Simulation summary

PBE predicts that ferroelectric orthorhombic HfO2 has a V/N of 11.3 Å³ per atom. When HfO2 (P21/c) is measured, the volume is 11.53 Å³/atom (diffraction).
SevenNet-0 (machine-learned potential) predicts that MgK2H4 (I4/mmm, No. 139) has a V/N of 16.0 Å³ per atom. When it is measured, the volume is 15.82 Å³/atom (diffraction).
PBE gives CoB12C2 (R-3m) a V/N of 7.6 Å³ per atom.
PBE+D3(BJ) gives MoW3S4Se4 (Pm, No. 6) (+0.75% strain applied along the [010] axis) a V/N of 18.7 Å³ per atom.
PBEsol predicts that YAlO3 (P3m1, No. 156) (P = 2 GPa) has a V/N of 11.5 Å³ per atom. When YAlO3 (P63/mmc) at ambient pressure is measured, the volume is 12.34 Å³/atom (diffraction).
MACE-MPA-0 (machine-learned potential) predicts that GeSiN2O (P2_1, No. 4) (biaxially strained by -0.75% in the (010) plane) has a V/N of 13.1 Å³ per atom.
PBEsol predicts that ZrWO5 (I4mm) (at 15 GPa) has a V/N of 14.5 Å³ per atom.
PBEsol gives SnSi3C2Ge2 (Cmm2, No. 35) (P = 2.5 GPa) a V/N of 15.9 Å³ per atom.
PBE+U predicts that Hg6Gd3Ge5 (Pmmn, No. 59) has a V/N of 23.5 Å³ per atom.
PET-OMAD-S (machine-learned potential) predicts that AlScYN3 (P3m1, No. 156) has a V/N of 11.2 Å³ per atom.
PBE predicts that Zn2As2O7 (C2/m, No. 12) has a V/N of 12.5 Å³ per atom. Experimentally, Zn2As2O7 (C2/c) has a volume of 12.13 Å³/atom (240 K, diffraction).
PBE gives AlInN2 (Cm, No. 8) a V/N of 13.2 Å³ per atom.
LAK predicts that CrN (I4/mmm, No. 139) has a V/N of 9.3 Å³ per atom. In the lab, CrN (Fm-3m) shows a volume of 8.92 Å³/atom (diffraction).
PBEsol gives AlInSc3N5 (Cm, No. 8) a V/N of 11.0 Å³ per atom.
r2SCAN predicts that cubic TiBaO3 (Pm-3m, No. 221) has a V/N of 12.7 Å³ per atom. Experiment gives it a volume of 12.87 Å³/atom (diffraction).
r2SCAN gives B20 RuSi a V/N of 13.1 Å³ per atom.
PET-MAD-S 1.6 (machine-learned potential) predicts that AlIn3P3As (R3m, No. 160) has a V/N of 24.9 Å³ per atom.
PBE gives cubic GeTe (Fm-3m) a V/N of 27.2 Å³ per atom. In the lab, it shows a volume of 27.16 Å³/atom (diffraction).
PBEsol predicts that Ba2CaWO6 (I4/m) (+2.4% biaxial strain in the (110) plane) has a V/N of 15.1 Å³ per atom. Experiment gives unstrained Ba2CaWO6 (I4/m) a volume of 14.81 Å³/atom (diffraction).
PET-MAD-S 1.6+D3(BJ) (machine-learned potential) gives Mo2Se3Te (P3m1) (+1.5% uniaxial strain along [0001]) a V/N of 22.1 Å³ per atom.
PET-OMat-S (machine-learned potential) predicts that MgGeSi2N4 (I-4) has a V/N of 11.7 Å³ per atom.
PBEsol gives AlNi (R-3m, No. 166) a V/N of 12.2 Å³ per atom. Measurements on AlNi (Pm-3m) find a volume of 11.96 Å³/atom (diffraction).
PBE gives MnFeCoPt (Amm2) a V/N of 13.4 Å³ per atom.
PBEsol predicts that Zn2MgO3 (P6_3mc, No. 186) has a V/N of 11.9 Å³ per atom.
PBE+D3(BJ) predicts that GaIn3Se3S (P3m1, No. 156) (biaxially strained by -3% in the (0001) plane) has a V/N of 26.1 Å³ per atom.
GFN1-xTB (tight binding) gives Sn3Ge2Si (Cm, No. 8) (-2.4% strain applied along the [100] axis) a V/N of 27.6 Å³ per atom.
PBE predicts that NiFeB (Cm, No. 8) has a V/N of 9.0 Å³ per atom.
revTPSS predicts that GeSiO4 (Cc) (+1% biaxial strain in the (100) plane) has a V/N of 15.9 Å³ per atom.
PBEsol predicts that ZrTaN2 (P-6, No. 174) has a V/N of 11.9 Å³ per atom.
r2SCAN predicts that Ti (Im-3m, No. 229) has a V/N of 17.2 Å³ per atom. In the lab, Ti (Im-3m) shows a volume of 17.68 Å³/atom (298 K, diffraction).
PET-OMat-S+D3(BJ) (machine-learned potential) gives HfSnS2Se2 (P3m1) a V/N of 23.7 Å³ per atom.
PBE gives Ti2CN (R-3m, No. 166) a V/N of 9.9 Å³ per atom.